{"compound": "tetragonal Ge2O6SnZr", "space_group": "P4/mmm, no. 123", "method": "MACE-MPA-0 (machine-learned potential)", "atomic volume [A^3/atom]": 13.8}
{"compound": "orthorhombic O8Sn3Ti", "space_group": "Immm, no. 71", "system": "uniaxially strained by -3% along [100]", "method": "PET-MAD-S 1.6 (machine-learned potential)", "atomic volume [A^3/atom]": 11.6}
{"compound": "Ni", "method": "r2SCAN meta-GGA", "atomic volume [A^3/atom]": 10.5, "experiment": "volume = 10.94 Å³/atom (293 K, diffraction)"}
{"compound": "hexagonal Li2PbSi", "space_group": "P63/mmc, no. 194", "method": "CHGNet 0.3.0 (machine-learned potential)", "atomic volume [A^3/atom]": 21.5}